Within TM, hexagonal tantalum(III) nitride (TaN) (space group P-62m, hexagonal) ((0001) biaxial strain, ε = +1.6%) is found to have a volume per atom of 12 Å^3/atom. Experimentally, unstrained TaN (P-62m) has a volume of 11.34 Å³/atom (diffraction).
Within B1WC, Ag2MgGeS2Se2 (space group Fmm2) is found to have a volume per atom of 23 Å^3/atom.
rhombohedral As2BeCsK2Rb (space group R3m, rhombohedral) was studied in SCAN, where its volume per atom equals 38 Å^3/atom.
Within CHGNet 0.3.0 (machine-learned potential), PbSnSSe (space group R3m) (+1.6% uniaxial strain along [1-100]) is found to have a volume per atom of 27 Å^3/atom.
AgInTe2 (space group P-4m2) was studied in PET-MAD-S 1.6 (machine-learned potential), where its volume per atom equals 34 Å^3/atom. As measured, AgInTe2 (I-42d) has a volume of 33.02 Å³/atom (diffraction).
Within HSE06, orthorhombic GePdPtSi (space group Pmn21, orthorhombic) is found to have a volume per atom of 15 Å^3/atom.
cubic Nb3W (space group Fm-3m, cubic) was studied in r²SCAN+SOC, where its volume per atom equals 17 Å^3/atom.
Within r²SCAN+rVV10, tetragonal Sc2Si2Zn (space group P4/mbm, tetragonal) is found to have a volume per atom of 17 Å^3/atom.
BaPb2V6O18 (space group C2) was studied in HSE06, where its volume per atom equals 15 Å^3/atom.
Within HSE06, cubic MoNbPdZr (space group F-43m, cubic) is found to have a volume per atom of 17 Å^3/atom.
Within PBEsol, monoclinic PbSiTi10 (space group C2/m, monoclinic) (remark: doubtful: it relaxed to a cell whose proportions differ from the given one's by over 8%) is found to have a volume per atom of 17 Å^3/atom.
Within r2SCAN, tetragonal Br2FrK2ORb (space group I4mm, tetragonal) is found to have a volume per atom of 35 Å^3/atom.
Within HSE03, monoclinic Al2InNSb2 (space group Cm, monoclinic) is found to have a volume per atom of 23 Å^3/atom.
Within PBEsol, BaSr (space group Pm-3m) is found to have a volume per atom of 55 Å^3/atom.
Within MS0, Co3PtMn4 (space group Im-3m) is found to have a volume per atom of 12 Å^3/atom.
orthorhombic O4PbSr3 (space group Amm2, orthorhombic) was studied in r2SCAN, where its volume per atom equals 17 Å^3/atom.